Calculated properties

Task: estimate the r²SCAN+rVV10 result for 1T-rhodium ditelluride (P-3m1, No. 164) (orbitals: Rh Te).
Answer: share of Rh s in the states at a free layer's Fermi level 0.00 %, share of Rh d in the states at a free layer's Fermi level 31 %, share of Te s in the states at a free layer's Fermi level 1 % and share of Te p in the states at a free layer's Fermi level 66 %

Q: What does r²SCAN+U give for rhombohedral CrF₆Rb (R-3, No. 148)?
A: The bulk modulus is 18 GPa.

Q: What does the study of doping limits (r²SCAN, against HSE06's band edges) give for Sr6ZrO8 (Fm-3m)?
A: The n-type doping limit below the conduction-band bottom is -0.06 eV and the p-type doping limit above the valence-band top is 1.63 eV.

Q: What does r²SCAN give for tetragonal Al₃Mn₄V₂ (I4/mmm, No. 139)?
A: The density is 5.38 g/cm³, the energy above competing phases is 86 meV/atom, the cohesive energy is 3.93 eV/atom and the states at Fermi level is 0.50 per eV per atom.

Q: What does Boltzmann equation in PET-MAD, on a structure that the potential relaxed and DFT didn't give for rhombohedral N₄Sc₃Zr₂ (R-3m, No. 166) (temperature: 300) (remark: without scattering by electrons; metallic, and in good metals electrons carry most of the heat; the lattice part leaves out scattering by electrons, so may be too high)?
A: The mean lattice thermal conductivity at 300 K by the Boltzmann equation in a learned potential is 21.26 W/(m K), the lattice thermal conductivity in its best direction at 300 K by the Boltzmann equation in a learned potential is 26.61 W/(m K), the lattice thermal conductivity in its worst direction at 300 K by the Boltzmann equation in a learned potential is 10.57 W/(m K), the ratio of the best direction's lattice thermal conductivity to the worst's at 300 K by the Boltzmann equation in a learned potential is 2.52, the mean lattice thermal conductivity with one isotope of each element at 300 K by the Boltzmann equation in a learned potential is 22.36 W/(m K) and the lattice thermal conductivity along a at 300 K by the Boltzmann equation in a learned potential is 26.61 W/(m K).

Task: estimate the r²SCAN+rVV10 result for the (21-30) facet of hexagonal Rh₃SrZn₂ (P6/mmm, No. 191).
Answer: work function 3.55 eV

Experiment gives InP (P63mc) a band gap of 1.42 eV (nanostructure, 300 K, photoluminescence).
Q: What does G0W0 with spin-orbit coupling give for wurtzite indium monophosphide?
A: The calculated band gap is 1.50 eV.

Q: What does HSE give for triclinic Ag₂CdSe₃SiTe (P1, No. 1)?
A: The calculated least direct gap is 1.69 eV, the calculated band gap with spin-orbit coupling is 1.57 eV, the density is 5.46 g/cm³ and the energy above competing phases is 28 meV/atom.

Task: estimate the r²SCAN result for the (116) facet of tetragonal ordered Mg₀.₅Hg₀.₂₅Cd₀.₀₆₂₅Zn₀.₁₈₇₅S (I-4m2, No. 119).
Answer: surface energy 0.66 J/m²

Task: estimate the r²SCAN result for tetragonal BiO₂Sc₂ (I4/mmm, No. 139).
Answer: calculated band gap 0.00 eV

Task: estimate the r²SCAN result for the (0001) surface of Hf5Sb3 (P63/mcm).
Answer: work function 3.41 eV

Q: What does r²SCAN give for trigonal Ge₃Ti₄V (P-31m, No. 162)?
A: The density is 6.15 g/cm³, the energy above competing phases is 0 meV/atom, the cohesive energy is 5.10 eV/atom and the states at Fermi level is 0.56 per eV per atom.

Task: estimate the the study of doping limits (r²SCAN, against HSE06's band edges) result for pyrochlore Y2Ge2O7 (Fd-3m).
Answer: n-type doping limit below the conduction-band bottom 0.73 eV and p-type doping limit above the valence-band top 1.31 eV

Task: estimate the r²SCAN+rVV10 result for the (010) facet of orthorhombic hafnium carbodiimide (Pbcn, No. 60).
Answer: surface energy 0.66 J/m²

Q: What does r²SCAN give for Ti12Ga8ON3 (R32) (no spin)?
A: The formation energy is -1.10 eV per atom.

Task: estimate the r²SCAN result for tetragonal LuScSi (I4/mmm, No. 139).
Answer: net magnetic moment 0.22 μB per atom

Q: What does r²SCAN+rVV10 give for a neutral vacancy on the Ba sublattice (VBa) in tetragonal AuBa₈Sb₅ (I-4, No. 82)?
A: The change of the net moment by a vacancy is 0.00 μB.

Q: What does B3LYP give for tetragonal As₂InO₈Y (I-4m2, No. 119)?
A: The net magnetic moment is 0.00 μB per atom.

Task: estimate the r²SCAN+U result for Ca8InCr7F40 (P-1).
Answer: bulk modulus 72 GPa

Q: What does DD-RSH-CAM give for orthorhombic C₂LaNaO₆ (Pmc2₁, No. 26)?
A: The calculated band gap by DD-RSH-CAM is 9.25 eV.

Task: estimate the r²SCAN+rVV10 result for Ba2RhZn (P63/mmc).
Answer: surface energy of the lowest termination of the easiest face 0.27 J/m² and work function of the lowest termination of the easiest face 2.65 eV

Q: What does r²SCAN give for orthorhombic Ga₄Rh₂Sc₅ (Pbam, No. 55)?
A: The volume is 18.1 Å³ per atom.

Task: estimate the r²SCAN+rVV10 result for hexagonal PbSe₃₆W₁₇ (P-6m2, No. 187).
Answer: volume 21.1 Å³ per atom

Task: estimate the r²SCAN result for Zr3TaC2N2 (R-3m).
Answer: formation energy -1.43 eV per atom

Task: estimate the r²SCAN result for the (001) facet of tetragonal Al₃F₁₉Sr₅ (I4/m, No. 87).
Answer: ionization potential 8.20 eV

Q: What does r²SCAN+rVV10 give for monoclinic SbSe₇Sn₄ (Cm, No. 8)?
A: The volume is 26.9 Å³ per atom.

Task: estimate the HSE06 with spin-orbit coupling where it matters, averaged at 300 K, over all directions result for chalcopyrite copper aluminum selenide.
Answer: mean hole mass in HSE06 0.82 mₑ

Experiment gives Al2O7Si2 (high-pressure phase) a refractive index of 1.757 (at 589 nm, mean index, synthesised above about 100 kbar, possible OH content).
Q: What does r²SCAN, of the electrons alone, at long wavelengths give for monoclinic Al₂O₇Si₂ (C2/c, No. 15)?
A: The refractive index is 1.646 and the birefringence is 0.014.

Q: What does GGA-PBEsol give for BaLa3Te4 (Cmmm)?
A: The density is 6.43 g/cm³, the energy above competing phases is 30 meV/atom and the states at Fermi level is 0.59 per eV per atom.

Task: estimate the r²SCAN+U result for the (210) facet of orthorhombic Gd₂O₅Ti.
Answer: adsorption energy of H on an anion 0.63 eV

Task: estimate the HSE06, as a correction to r²SCAN+rVV10 result for the (110) surface of Sn4(CO3)I6·H2O (P21/m).
Answer: ionisation energy by HSE06 5.91 eV

Task: estimate the r²SCAN+U result for the (110) facet of monoclinic Ge₂O₆V (C2/c, No. 15).
Answer: adsorption energy of H2O on a metal or metalloid ion -0.98 eV, adsorption energy of CO on a metal or metalloid ion -0.30 eV and adsorption energy of CO on a metal or metalloid ion less that of H2O 0.68 eV